| compound | symmetry | system | functional | remark | result | measured |
|---|---|---|---|---|---|---|
| Ge₂Si₉C | P3m1, #156 | - | GGA-PBEsol | - | a 3.761 Å; lattice constant c 18.53 Å | - |
| thortveitite-type In2Ge2O7 | C2/m | - | GGA-PBEsol | - | a 6.623 Å; lattice parameter b 8.906 Å; lattice constant c 4.983 Å; ρ 5.621 g/cm^3; average nearest-neighbor distance 1.836 Å; β (conventional cell) 101.8 degrees | a = 6.647, b = 8.773, c = 4.918 Å (300 K, X-ray diffraction, on the paper's own axes) |
| In₂GaAlP₄ | Cm, #8 | indium-site silicon (site 1 of 2), -2% biaxial strain in the (001) plane (indexed on the ordered cell), 25% Si doping | GGA-PBEsol | - | a 13.00 Å; lattice parameter b 3.918 Å; lattice constant c 6.953 Å; average bond length at the dopant site (4 nearest neighbors) 2.320 Å; change in cell volume per atom -1.623 % | - |
| cooperite (PtS) | - | sulfur-site nitrogen, substitution level 1/16 | r²SCAN | - | a 3.457 Å; lattice constant c 6.095 Å; average bond length at the dopant site (4 nearest neighbors) 2.126 Å; change in cell volume per atom -2.460 % | - |
| NbMoS₄ | P6̄m2, #187 | sulfur-site antimony (next to 3 Nb), 6.25% Sb-doped | rVV10 | - | a 3.268 Å; lattice constant c 12.82 Å; average bond length at the dopant site (3 nearest neighbors) 2.981 Å; change in cell volume per atom 2.436 % | - |
| InGaZnO₄ | R3m, #160 | gallium-site silicon, 14.3% Si-doped | GGA-PBE | - | a 3.363 Å; lattice constant c 26.04 Å; average bond length at the dopant site (5 nearest neighbors) 1.777 Å; change in cell volume per atom -0.268 % | - |
| tetragonal Pb₃O₄ | - | lead-site tin (6-fold site), substitution level 1/12 | GGA-PBEsol | - | a 8.807 Å; lattice constant c 6.602 Å; average bond length at the dopant site (6 nearest neighbors) 2.099 Å; change in cell volume per atom -1.495 % | - |
| CdZn5O6 | Pmm2 | In substituting for Zn (site 1 of 3), 1 in 10 | GGA-PBE | - | a 3.347 Å; lattice parameter b 10.18 Å; lattice constant c 4.743 Å; average bond length at the dopant site (4 nearest neighbors) 2.116 Å; change in cell volume per atom 3.047 % | - |
| Co5PdNi4 | P3m1 | - | GGA-PBEsol | - | a 2.503 Å; lattice constant c 20.09 Å | - |
| CdP₂SnS₆ | R3̄, #148 | - | rev-vdW-DF2 | - | a 6.427 Å; lattice constant c 38.70 Å; ρ 3.494 g/cm^3; average nearest-neighbor distance 2.199 Å; mean interlayer d-spacing 6.450 Å | - |
| CdZnSe₂ | P3m1, #156 | selenium-site tellurium (next to 3 Cd and 1 Zn), substitution level 1/18 | GGA-PBE | - | a 4.214 Å; lattice constant c 6.969 Å; average bond length at the dopant site (4 nearest neighbors) 2.731 Å; change in cell volume per atom 1.198 % | - |
| SnSi₃O₈ | C2, #5 | - | GGA-PBEsol | - | a 7.207 Å; lattice parameter b 7.167 Å; lattice constant c 7.232 Å; ρ 2.943 g/cm^3; average nearest-neighbor distance 1.650 Å; β (conventional cell) 90.40 degrees | - |
| ilmenite-type MgMnO₃ | - | magnesium-site gold, substitution level 1/8 | GGA-PBEsol | - | a 4.949 Å; lattice constant c 13.82 Å; change in cell volume per atom 1.981 % | - |
| TiWC₂ | R3̄m, #166 | - | r²SCAN | - | a 3.058 Å; lattice constant c 15.09 Å | - |
| Hf₄S₂Se₃Te₃ | P3m1, #156 | selenium-site phosphorus (site 1 of 3), substitution level 1/9 | PBE+D3(BJ) | - | a 3.731 Å; lattice constant c 24.85 Å; average bond length at the dopant site (3 nearest neighbors) 2.509 Å; change in cell volume per atom -0.841 % | - |
| chalcopyrite AgInSe2 | I-42d | - | r²SCAN | - | a 6.151 Å; lattice constant c 11.88 Å; ρ 5.627 g/cm^3; average nearest-neighbor distance 2.621 Å; minimum atomic pair distance r_min 2.609 Å | a = 6.102, c = 11.69 Å (chalcopyrite, 298 K), density = 5.81 g/cm³ (chalcopyrite, X-ray) |
| WMoO₆ | P4/n, #85 | oxygen-site hydrogen (next to 1 Mo), substitution level 1/24 | GGA-PBE | doubtful: the cells may differ in a second way, such as a distortion that only some of them made, so their differences needn't come from the stated change | a 5.342 Å; lattice constant c 8.019 Å; change in cell volume per atom 0.721 % | - |
| AuAlSb₄O₁₂ | P2/m, #10 | - | GGA-PBE | - | a 4.571 Å; lattice parameter b 9.342 Å; lattice constant c 5.247 Å | - |
| SiGe | P6̄m2, #187 | germanium-site phosphorus, 4.17% P-doped | r²SCAN | - | a 3.898 Å; lattice constant c 6.445 Å; average bond length at the dopant site (4 nearest neighbors) 2.370 Å; change in cell volume per atom -0.534 % | - |
| Ga₂PAs | Cm, #8 | - | GGA-PBEsol | - | a 6.792 Å; lattice parameter b 3.922 Å; lattice constant c 6.796 Å; ρ 4.773 g/cm^3; average nearest-neighbor distance 2.379 Å; average nearest-neighbor distance around Ga (CN = 4) 2.402 Å | - |
| GaAl2PAs2 | Cm | Se substituting for P, 1 in 6 | r²SCAN | - | a 13.19 Å; lattice parameter b 3.975 Å; lattice constant c 5.588 Å; average bond length at the dopant site (4 nearest neighbors) 2.539 Å; change in cell volume per atom 0.496 % | - |
| LiC | Immm | under -1.2% of biaxial strain in the (001) plane | GGA-PBEsol | - | a 3.530 Å; lattice parameter b 4.750 Å; lattice constant c 5.330 Å | LiC (Immm): a = 3.656, b = 4.834, c = 5.442 Å (single crystal, powder X-ray diffraction, on the paper's own axes) |
| SnSi₄C₅ | R3m, #160 | carbon-site boron (site 5 of 5), 20% B-doped | GGA-PBEsol | - | a 3.194 Å; lattice constant c 40.33 Å; average bond length at the dopant site (4 nearest neighbors) 2.025 Å; change in cell volume per atom 4.208 % | - |
| InGa₂AlAs₄ | R3m, #160 | gallium-site ruthenium (site 1 of 4), substitution level 1/12 | r²SCAN | - | a 4.088 Å; lattice constant c 80.04 Å; average bond length at the dopant site (4 nearest neighbors) 2.392 Å; change in cell volume per atom -0.189 % | - |
| MgZnO₂ | R3m, #160 | magnesium-site aluminum, 14.3% Al-doped | GGA-PBEsol | - | a 3.234 Å; lattice constant c 15.68 Å; average bond length at the dopant site (4 nearest neighbors) 1.800 Å; change in cell volume per atom 0.046 % | - |
| Hf₃CN₂ | P2/m, #10 | nitrogen-site oxygen (site 1 of 3), 12.5% O-doped | r²SCAN | - | a 5.593 Å; lattice parameter b 3.222 Å; lattice constant c 7.872 Å; average bond length at the dopant site (6 nearest neighbors) 2.349 Å; change in cell volume per atom 0.179 % | - |
| Ta3NbO10 | Cm | F substituting for O (site 7 of 8), 1 in 20 | GGA-PBE | - | a 7.801 Å; lattice parameter b 7.758 Å; lattice constant c 6.885 Å; average bond length at the dopant site (3 nearest neighbors) 2.207 Å; change in cell volume per atom 0.964 % | - |
| Ga₂TeSe | P6̄m2, #187 | - | PBE+D3(BJ) | - | a 3.934 Å; lattice constant c 16.29 Å | - |
| T2-MgAl2C2 | P-3m1 | - | GGA-PBEsol | - | a 3.376 Å; lattice constant c 5.770 Å | a = 3.368 Å |
| rhombohedral Bi2Te3 | R-3m | - | r2SCAN+D3(BJ) | - | a 4.394 Å; lattice constant c 31.35 Å; ρ 7.611 g/cm^3; average nearest-neighbor distance 3.100 Å; mean interlayer d-spacing 10.45 Å | a = 4.386, c = 30.497 Å (diffraction), density = 7.7 g/cm³ (300 K) |
| orthorhombic tridymite (SiO₂) | C222₁, #20 | - | GGA-PBE | - | a 5.032 Å; lattice parameter b 8.909 Å; lattice constant c 8.406 Å; ρ 2.118 g/cm^3; average nearest-neighbor distance 1.631 Å; minimum atomic pair distance r_min 1.625 Å | a = 5.034, b = 8.755, c = 8.212 Å (diffraction, on the paper's own axes), density = 2.26 g/cm³ (α-tridymite, natural mineral) |
| alpha-Pt₂Si | - | - | GGA-PBEsol | - | a 3.931 Å; lattice constant c 5.942 Å | a = 3.933, c = 5.91 Å |